Computed values

According to SevenNet-0 (machine-learned potential), La3YO6 (Pm) (-1% biaxial strain in the (001) plane) has a total energy per atom referenced to zero strain of 0.715 meV atom⁻¹ and an average in-plane normal stress (+ tensile, − compressive) of -0.724 GPa.
According to PBE+U, YBi₃Cr₄O₁₄ (R3̄m, no. 166) has a magnetic moment per atom of 0.36 μB per atom.
At the DFT-PBE level, Sc2GeSiO7 (Cm) shows a cell volume per atom of 12.3 Å³/atom.
According to PET-OMAD-S (machine-learned potential), hexagonal trisodium antimonide (at 8 GPa) has a cell volume per atom of 22.6 Å³/atom. When Na3Sb (P63/mmc) at ambient pressure is measured, the volume is 29.48 Å³/atom (diffraction).
According to DFT-r2SCAN, AgNiCrF₆ (C2/c, no. 15) has a largest single-site spin moment (m_max) of 2.860 μ_B.
According to DFT (LDA), Pt (Fm-3m) (+2.4% biaxial strain in the (111) plane, other dimensions held) has a density of states at the Fermi energy of 1.963 states/eV per atom, a ⟨vF⟩ of 4.078 10⁵ m/s, a total energy per atom referenced to zero strain of 32.67 meV atom⁻¹ and an average in-plane normal stress (+ tensile, − compressive) of 13.60 GPa.
According to MACE-MPA-0 (machine-learned potential), ZrSiC₂ (P3m1, no. 156) has a formation energy of -0.04 eV atom⁻¹.
At the PW91 level, B2 MgAu (Pm-3m) (remark: without LO-TO splitting) shows a highest-frequency Γ mode without LO–TO splitting of 187 cm^-1.
According to PBE+D3(BJ), Al₂PAs (P4̄m2, no. 115) (remark: doubtful: it includes the strain energy of another functional's geometry) has an energy difference ΔE with respect to the Cm phase of -0.46 meV atom⁻¹.
At the DFT-r2SCAN level, B2 NiGa shows a VRH Poisson's ratio of 0.369.
At the rSCAN level, WMoO6 (Pmma) (remark: doubtful: it includes the strain energy of another functional's geometry) shows a formation energy of -2.18 eV atom⁻¹.
According to GW (G0W0 from PBE), 3C-carborundum (+2.4% uniaxial strain along [001]) has a calculated VBM–CBM gap of 2.00 eV. When unstrained SiC (β (cubic, diamond-type), F-43m) is measured, the band gap is 2.2 eV.
According to DFT-PBEsol, Ge₅Si₉ (R3m, no. 160) (-0.5% biaxial strain in the (10-10) plane) has a cell volume per atom of 20.8 Å³/atom.
According to DFT-PBE, PdFe₂Co (P6̄m2, no. 187) (on the lattice of MnFe2Co) (remark: doubtful) has a mean density of states in a window of roughly ±0.2 eV centred on EF of 1.554 states/eV per atom and a spin polarization around the Fermi energy of 29.03 %.
At the DFT-PBE level, FeCoSi₄ (R3̄m, no. 166) (+1.2% biaxial strain in the (0001) plane) shows a cell volume per atom of 13.1 Å³/atom.
At the vdW-DF-cx level, Ni2In5 (I4/mmm) (at 8 GPa) shows a cell volume per atom of 18.0 Å³/atom.
At the DFT-r2SCAN level, CdZn₂STe₂ (Cm, no. 8) (remark: doubtful) shows an orientationally averaged effective hole mass (harmonic average) of 0.268 m₀.
At the HSE06@PBE level, α-trisilicon tetranitride (+1% biaxial strain in the (0001) plane) shows a calculated lowest direct bandgap of 5.958 eV. As measured, unstrained Si3N4 (P31c) has an optical gap of 5.6 eV (powder, diffuse reflectance edge).
At the DFT-r2SCAN level, Hf₅Al₂C₃ (R3̄m, no. 166) shows a formation energy of -0.88 eV atom⁻¹.
At the SevenNet-l3i5 (machine-learned potential) level, Ba₂ZnReO₆ (Fm3̄m, no. 225) shows a cell volume per atom of 13.9 Å³/atom.
At the vdW-DF level, NiSn₄ (Ccce, no. 68) shows a cell volume per atom of 25.7 Å³/atom.
At the DFT-PBEsol level, HgZnS₂ (Cm, no. 8) (-1.5% biaxial strain in the (010) plane) shows a cell volume per atom of 21.9 Å³/atom.
At the HSE06@PBE level, HfZr3S2Se6 (Pm) shows a calculated VBM–CBM gap of 1.00 eV.
At the DFT-PBEsol level, BaSrSnTiO₆ (Pmm2, no. 25) shows a calculated lowest direct bandgap of 3.148 eV.